{"compound": "monoclinic LaBiOS2", "method": "r2SCAN", "heat of formation [eV atom⁻¹]": -2.0}
{"compound": "SrMnTeO6", "space_group": "P312", "method": "HSE06", "theoretical lowest direct bandgap [eV]": 4.37}
{"compound": "SeS", "space_group": "P3221", "method": "HSE06+D3", "theoretical band gap [eV]": 2.3}
{"compound": "Mg3WO6", "space_group": "Ia-3, No. 206", "method": "r2SCAN", "volume per atom [Å3/atom]": 11}
{"compound": "Sc6Ni15Si7", "space_group": "R-3m, No. 166", "method": "r2SCAN", "net magnetization [μB per atom]": 0.0}
{"compound": "LaNb3O6", "space_group": "P6_3/mcm, No. 193", "method": "a learned potential, on slabs that it relaxed and DFT didn't", "average surface energy of the equilibrium crystal shape from slabs relaxed with a machine-learned potential rather than DFT [J/m²]": 1.99, "percentage area of the dominant form in the equilibrium habit, from slabs optimised with a machine-learned interatomic potential and not DFT [%]": 23, "Wulff shape flatness (MLIP-relaxed slabs, no DFT relaxation)": 1.06, "Wulff shape elongation (MLIP-relaxed slabs, no DFT relaxation)": 1, "Wulff shape sphericity (MLIP-relaxed slabs, no DFT relaxation)": 0.96}
{"compound": "Ce4Tc7Ge6", "space_group": "Im-3m", "method": "PBEsol", "incompressibility [GPa]": 158}
{"compound": "Ir3Si7", "space_group": "Im-3m, No. 229", "method": "HSE06", "theoretical lowest direct bandgap [eV]": 1.00}
{"compound": "K4SnS4", "space_group": "P-43n", "method": "HSE06", "theoretical band gap [eV]": 3.8}
{"compound": "LiMgPO4", "space_group": "R3, No. 146", "method": "r2SCAN", "shear modulus [GPa]": 31, "Young's modulus E [GPa]": 83}
{"compound": "LiBeAl3Si33C36", "space_group": "Cm, No. 8", "method": "r2SCAN", "heat of formation [eV atom⁻¹]": -0.2}
{"compound": "Ta2NbB6", "space_group": "P6/mmm, No. 191", "method": "PBEsol", "volume per atom [Å3/atom]": 9}
{"compound": "CsY6Ni4Bi5Te2", "space_group": "R-3m, No. 166", "method": "r2SCAN+rVV10", "net magnetization [μB per atom]": 0.0}
{"compound": "CuScSi2O6 (1 1 0) surface", "space_group": "C2/c, No. 15", "method": "r2SCAN", "VBM depth below vacuum [eV]": 6.6}
{"compound": "Sc2Hf5Ti2N10", "space_group": "C2/m, No. 12", "method": "r2SCAN", "volume per atom [Å3/atom]": 12}
{"compound": "Nowotny–Juza LiZnN", "measured": "band gap 1.98 eV (photoacoustic spectroscopy)", "method": "HSE06", "theoretical lowest direct bandgap [eV]": 1.90}